Computed values

Calculations on monoclinic BiZn6IO8F8 (P2/m) with DD-r²SCANH with spin-orbit coupling yield a calculated energy band gap of 3.9 eV.
Calculations on monoclinic Ca3UO4(CO3)2 (C2/c) with HSE yield a calculated energy band gap of 3.8 eV.
With HSE, we obtain for rhombohedral BaYbS2 (R-3m) a calculated energy band gap of 0.7 eV.
Calculations on triclinic Li2CaMgAl2N4 (P1) with DD-r²SCANH yield a calculated energy band gap of 5.2 eV.
Calculations on orthorhombic ordered CsLiSe0.5S0.5 (Pmma) with HSEsol yield a calculated energy band gap of 3.3 eV.
With r²SCAN, we obtain for NbV3O10 (Pmn21) a calculated energy band gap of 2.0 eV.
With r²SCAN, we obtain for orthorhombic LaPdZn (Pnma) a calculated energy band gap of 0.0 eV.
Calculations on m-hafnium oxide (non-spin-polarized) with r²SCAN yield a calculated energy band gap of 4.6 eV. In the lab, HfO2 (monoclinic, P21/c) shows a band gap of 5.8 eV.
Calculations on orthorhombic NiGeS (Pca21) with HSE yield a calculated energy band gap of 0.4 eV.
Calculations on hexagonal ZnWN2 (P63mc) with HSE yield a calculated energy band gap of 0.6 eV.
Calculations on tetragonal calcium indate (P4122) with HSE yield a calculated energy band gap of 3.1 eV. In the lab, CaIn2O4 (orthorhombic, Pnma) shows a band gap of 3.88 eV (powder, diffuse reflectance).
With r²SCAN, we obtain for Sr2InMoO5N (Cmc21) a calculated energy band gap of 2.3 eV.